Computed values

formula; symmetry; case; theory; remark; result; observed
Hf3ZrO8; Amm2; uniaxial strain ε = -0.5% along [001]; GGA-PBE; -; volume 11.3 A^3/atom; -
RbKCl2; P4/mmm; uniaxial strain ε = +1% along [100]; MACE-MPA-0 (machine-learned potential); -; volume 35.2 A^3/atom; -
BaSrHfZrO6; F-43m; -; GGA-PBE; -; "density ρ 6.664 g/cm^3; average nearest-neighbor distance 2.268 Å; unit-cell edge length a 8.381 Å; mean Zr-site bond distance (CN = 6) 2.097 Å"; -
R8 germanium; R-3; -; SevenNet-0 (machine-learned potential); doubtful; volume 21.9 A^3/atom; Ge (Fd-3m): volume = 22.63 Å³/atom (diffraction)
MoSSe; Cm; under biaxial strain of +1.5% in the (100) plane, other dimensions fixed; GFN1-xTB (tight binding); doubtful: it relaxed to a cell whose proportions differ from the given one's by over 8%; "hole effective mass (harmonic mean over directions) 1.276 mₑ; strain energy per atom 4.490 meV/atom; mean in-plane stress σ_∥ (positive = tensile) 2.445 GPa"; -
NiAs-type molybdenum mononitride; -; (0001) biaxial strain, ε = +2%; GGA-PBE; -; "mean density of states in a window of roughly ±0.2 eV centred on E_F 0.483 states/eV per atom; average Fermi velocity 6.733 10⁵ m/s; strain energy per atom 15.38 meV/atom; mean in-plane stress σ_∥ (positive = tensile) 11.56 GPa"; -
Ba3Ti2O7; Fmm2; (001) biaxial strain, ε = +1%; GGA-PBEsol; -; "strain energy per atom 1.992 meV/atom; mean in-plane stress σ_∥ (positive = tensile) 2.525 GPa"; -
WVS3Se; P3m1; +3% uniaxial deformation along [11-20], cell otherwise fixed; HSE03; -; highest spin moment of any atom 1.033 μB; -
HfCoGa; P-62m; -4.5% biaxial strain in the (10-10) plane; LDA; -; mean density of states in a window of roughly ±0.2 eV centred on E_F 0.683 states/eV per atom; -
SnS; Pnma; +2% uniaxial strain along [001]; GGA-PBEsol; -; "unit-cell edge length a 11.06 Å; unit-cell edge length b 3.958 Å; cell parameter along the c axis 4.311 Å; density ρ 5.306 g/cm^3; average nearest-neighbor distance 2.637 Å; shortest Sn–neighbor distance in the first coordination shell 2.637 Å"; "SnS (Pnma): a = 11.4, b = 4.091, c = 4.21 Å (diffraction, on the paper's own axes); unstrained SnS (Pnma): density = 5.08 g/cm³ (288 to 298 K)"
SnGeSb2Te5; R3m; under biaxial strain of -3.6% in the (0001) plane, other dimensions fixed; rev-vdW-DF2; -; calculated band gap E_g 0.00 eV; -
EuTiO3; I4/mcm; -; r²SCAN; -; highest spin moment of any atom 6.595 μB; -